Computed values

With LDA, we obtain for L10 CoNi a magnetic moment of 1.15 μ_B/atom. Experiment gives CoNi (alloy, Fm-3m) a saturation moment per atom of 1.235 μB (magnetic induction).
With PBEsol, we obtain for monoclinic Cr$_{2}$HfTiN$_{4}$ [P2/m] (remark: doubtful) a magnetic moment of 0.52 μ_B/atom.
Calculations on tetragonal CaCo$_{2}$Ge$_{2}$ [I4/mmm] (with the lattice vectors of CaPd$_{2}$Ge$_{2}$) with r²SCAN yield a magnetic moment of 0.31 μ_B/atom.
Calculations on cubic Mg$_{7}$V [Fm$\bar{3}$m] with RPBE (remark: not the ground state) yield a magnetic moment of 0.35 μ_B/atom.